Calculated properties

When CaCu3V4O12 (Im-3) is calculated with PET-OMat-S (machine-learned potential), the volume is 10.1 Å³/atom. Measurements on it find a volume of 9.66 Å³/atom (diffraction).
We ran HSEsol on ordered Ge$_{0.5}$Sn$_{0.5}$O$_{2}$ (Cmmm) and found that its calculated band gap is 2.70 eV.
We ran DFT-PBE on Li2TaNbO6 (R3) and found that its unit cell dimension a is 5.187 angstrom, its unit-cell parameter c is 13.96 angstrom, its mass density is 5.878 g cm⁻³, its average nearest-neighbour interatomic distance is 1.940 angstrom, its shortest Ta–neighbor distance in the first coordination shell is 1.913 angstrom and its first-shell Ta bond distance (max.) is 2.112 angstrom.
We ran DFT-r2SCAN on In$_{2}$O$_{3}$ (Pbcn) (remark: doubtful: it includes the strain energy of another functional's geometry) and found that its E − E(Ia$\bar{3}$) is 38.44 meV/atom.
When Al2PSb (R3m) (-1.5% biaxial strain in the (10-10) plane) is calculated with DFT (LDA), the elastic strain energy is 4.717 meV/atom and the average in-plane stress (σ$_{xx}$ + σ$_{yy}$)/2 (tensile > 0) is -2.112 GPa.
When BeSc2P2S (P-6m2) is calculated with DFT-PBE (remark: without LO-TO splitting), the highest Γ-point phonon frequency is 907 1/cm.
When LiFe6Ga4 (R-3m) (-3% biaxial strain in the (0001) plane) is calculated with DFT-PBEsol (remark: doubtful), the elastic strain energy is 30.75 meV/atom.
We ran PET-OMAD-S (machine-learned potential) on Ruddlesden–Popper Sr$_{3}$Ti$_{2}$O$_{7}$ (I4/mmm) (biaxially strained by +1% in the (001) plane) and found that its volume is 12.9 Å³/atom. Experimentally, unstrained Sr3Ti2O7 (I4/mmm) has a volume of 12.92 Å³/atom (diffraction).
We ran PBE+D3 on BN (F$\bar{4}$3m) and found that its volume is 5.9 Å³/atom. Measurements on BN (F-43m) find a volume of 5.91 Å³/atom (diffraction).
We ran MACE-MPA-0 (machine-learned potential) on CoPd (R-3m) (-1% uniaxial strain along [0001]) and found that its volume is 13.4 Å³/atom.
When HfWTi$_{3}$C$_{5}$ (R3m) (biaxially strained by -1.5% in the (0001) plane, cell otherwise fixed) is calculated with DFT-r2SCAN, the calculated band gap is 0.00 eV.
When BaTe2 (I4/mcm) (+2% biaxial strain in the (001) plane) is calculated with DFT-PBEsol, the ε$_{⊥}$ (normal to the (001) plane) is -1.772 %.